Calculations on NbTaPdSe6 [Cm] with PBE+D3(BJ) yield a mean layer spacing of 6.032 Å.
With revPBE, we obtain for a (010)-oriented slab of ZrCaSi2 (about 8 Å thick (on the ordered crystal's own axes)) an electronic DOS g(EF) of 0.826 states/eV per atom.
Calculations on RuWSi [P31m] with DFT-PBE (remark: doubtful: the average over energy may be far from the value at the Fermi level itself, and can even change the other way) yield an average DOS within approximately ±0.4 eV of the Fermi level of 0.867 states/eV per atom.
With DFT-PBEsol, we obtain for a neutral Si-on-Ge antisite (site 1 of 5) in SiGe5N8 [Pm] (28-atom cell) a calculated widest DOS gap near the Fermi level EF of 2.526 eV and a calculated HOMO-LUMO energy gap ΔEHL of 2.526 eV.
With PET-OMat-S (machine-learned potential), we obtain for a neutral aluminum-on-indium antisite in AlInPAs [P3m1] (36-atom cell, from the pure elements) a ΔEf of -0.78 eV.
With PET-OMat-S+D3(BJ) (machine-learned potential), we obtain for Ga3In3SbP5 [P31m] a formation enthalpy of -0.23 eV atom⁻¹.
With PBE0@PBE, we obtain for baddeleyite-type HfO2 a calculated min. direct gap of 6.672 eV. When it is measured, the smallest direct gap is 5.61 eV (monoclinic, powder, 300 K, diffuse reflectance).
With PET-OMat-S (machine-learned potential), we obtain for In2K5Cs7As6 [Pm] a formation enthalpy of -0.39 eV atom⁻¹.
With revTPSS, we obtain for the (100) facet of Cd2SeS [Pmn21] (4.3 Å film) an electron affinity χ of 3.69 eV.
Calculations on Si8Ge3C5 [I-4m2] with DFT (LDA) yield an average DOS within approximately ±0.4 eV of the Fermi level of 0.163 states/eV per atom.
With revPBE, we obtain for SnGe [F-43m] an atomic volume of 31.4 Å³ per atom.
Calculations on the (001) facet of CoMn2 [Fmmm] (6.0 Å film) with DFT-PBEsol yield an average nearest-neighbor distance ⟨dNN⟩ of 2.390 Å, an extent of the slab's atomic coordinates along the surface normal of 3.963 Å and a shortest interatomic distance of 2.390 Å.
With DFT-PBEsol, we obtain for rock-salt AgCl a static εr of 12.2. Experimentally, it has a static permittivity of 11.2 (298 K, at 1 MHz).
Calculations on a neutral Al vacancy (site 3 of 8) in InGaAl8As10 [P1] (40-atom cell, from the pure elements) with DFT-PBE yield a ΔEf of 3.88 eV.
Calculations on the (11-20) facet of AlGaAu [R-3m] (8.5 Å film) with DFT-PBE (remark: doubtful) yield an average DOS within approximately ±0.2 eV of the Fermi level of 0.428 states/eV per atom.
With PBE+D3(BJ), we obtain for the (0001) surface of ilmenite-type ZnSnO3 [R-3] (19.1 Å film) an electron affinity χ of 5.52 eV.